crystal  symmetry  lab value  theory  result
hexagonal LaBr3  P63/m  optical gap 5.4 eV (10 K, synchrotron luminescence excitation spectra)  HSE06  calculated minimum direct band gap 4.63 eV
Pb2MgF6  I4/mmm  -  HSE06  formation energy with respect to competing phases 29 meV/atom